{"compound": "MoP2S2", "space_group": "P3m1", "system": "temperature: 300, mass of: P, mass: 80.0", "method": "Boltzmann equation in r2SCAN+rVV10, with P's mass set to 80", "mean lattice thermal conductivity at 300 K by the Boltzmann equation in r2SCAN, with one element's mass changed [W/(m K)]": 45.51, "lattice thermal conductivity in its best direction at 300 K by the Boltzmann equation in r2SCAN, with one element's mass changed [W/(m K)]": 67.90, "lattice thermal conductivity in its worst direction at 300 K by the Boltzmann equation in r2SCAN, with one element's mass changed [W/(m K)]": 0.72, "ratio of the best direction's lattice thermal conductivity to the worst's at 300 K by the Boltzmann equation in r2SCAN, with one element's mass changed": 94.04, "mean lattice thermal conductivity with one isotope of each element at 300 K by the Boltzmann equation in r2SCAN, with one element's mass changed [W/(m K)]": 49.53, "mean width of the phonons, as a share of their frequency, at 300 K by the Boltzmann equation in r2SCAN, with one element's mass changed [%]": 0.30}
{"compound": "BaAg6Al4Ge2O12", "space_group": "C2/m", "method": "r2SCAN meta-GGA", "contrast of the reflectance between polarisations at 633 nm [points]": 58, "mean ε2 of the transitions between bands from 800 to 2500 nm": 0.0, "mean absorption of a small sphere in water from 700 to 1350 nm [μm² per μm³]": 38.2, "mean absorption of a small sphere in water from 400 to 700 nm [μm² per μm³]": 4.2}
{"compound": "realgar (As4S4)", "space_group": "P21/c", "method": "r2SCAN+rVV10", "bulk modulus [GPa]": 14, "measured": "bulk modulus = 10.5 GPa (single crystal, hydrostatic single-crystal X-ray diffraction to 5.4 GPa)"}
{"compound": "LiInGaAsS2", "space_group": "Imm2", "method": "r2SCAN meta-GGA", "density [g/cm³]": 4.03, "energy above competing phases [meV/atom]": 61, "cohesive energy [eV/atom]": 3.46}